DFT results

HSEsol predicts that GeHf5N8 in Pm has a calculated band gap of 2.28 eV.
HSE06 gives AsBrSn₂ in No. 31 (biaxially strained by +2% in the (010) plane) a calculated band gap of 0.84 eV.
PBE predicts that BiOSeTl in No. 123 has a volume of 24.2 Å³ per atom.
PBE gives barium titanate in No. 87 (biaxially strained by +1% in the (001) plane) (remark: doubtful) a hole mass (harmonic mean over directions) of 2.754 m_e.
PBE predicts that Ba₂O₉SrTi₃ in No. 25 has an electron effective mass of 0.65 electron masses.
LDA predicts that ordered MnSe₀.₅Te₀.₅ in No. 115 (remark: not the ground state; doubtful) has a density of states within about 0.2 eV of the Fermi level of 0.559 states/eV per atom and a spin polarisation near the Fermi level of -37.08 %.
PBE gives TaNbN2 in P-62m a density of states within about 0.4 eV of the Fermi level of 0.087 states/eV per atom.
PET-OMat-S (machine-learned potential) gives AlAsIn₃P₃ in No. 156 (+0.75% axial strain in the [0001] direction) an energy relative to the unstrained cell of 0.509 meV/atom and a uniaxial stress, positive in tension of 0.842 GPa.
PBEsol predicts that Heusler GaNi₂Ti has a density of states within about 0.2 eV of the Fermi level of 0.830 states/eV per atom and a mean Fermi velocity of 2.867 10⁵ m/s.
PBEsol predicts that perovskite potassium nickel trifluoride in No. 221 (biaxially strained by +0.8% in the (001) plane) (remark: doubtful) has a density of 4.119 g/cm³, a mean distance to the nearest neighbour of 2.143 Å, a shortest distance from K to its first shell of neighbours of 2.798 Å, a longest distance from K to its first shell of neighbours of 2.818 Å and a strain normal to the (001) plane of -0.580 %. Experimentally, unstrained KNiF3 (perovskite, Pm-3m) has a density of 3.978 g/cm³ (298 K, X-ray density, X-ray powder diffraction).
PBE predicts that manganosite (manganese(II) oxide) (remark: not the ground state) has a magnetic moment of 2.28 μB per atom.
PBEsol predicts that Cu₂Nb₄O₁₁ in No. 12 has a density of 4.816 g/cm³, a mean distance to the nearest neighbour of 1.873 Å, a lattice constant a of 16.05 Å, a lattice constant b of 3.719 Å, a lattice constant c of 7.820 Å and a β of the conventional cell of 94.57 °.
LDA predicts that HgCd3S4 in P3m1 (remark: doubtful: the gap is so narrow that the bands may be inverted) has an electron effective mass of 0.05 electron masses.
MACE-MPA-0 (machine-learned potential) predicts that Co3PO4F3 in R3 (remark: doubtful: it relaxed to a cell whose proportions differ from the given one's by over 8%; without LO-TO splitting) has a highest zone-center phonon of 904 cm⁻¹.
PBEsol gives AlBN₂ in No. 156 (+2.4% axial strain in the [0001] direction) a lowest optical phonon at the zone centre (negative if imaginary) of 301.4 cm⁻¹, a mean electronic relative permittivity of 5.027 and a long-wavelength refractive index (mean over directions) of 2.242.
PBE predicts that SnO2 in P3221 has an elastic constant C33 of 43.88 GPa, an elastic constant C44 of 6.01 GPa, a Poisson's ratio (Hill average) of 0.368, a longitudinal speed of sound in a polycrystal of 2.229 km/s, a transverse speed of sound in a polycrystal of 1.020 km/s and an elastic Debye temperature of 130.7 K. As measured, SnO2 (P42/mnm) has a Poisson's ratio of 0.291 (polycrystal, 293 K), a longitudinal speed of sound of 6.91 km/s (polycrystal, ultrasonic) and a Debye temperature of 570 K. As measured, SnO2 (cassiterite, P42/mnm) has a transverse speed of sound of 3.4 km/s.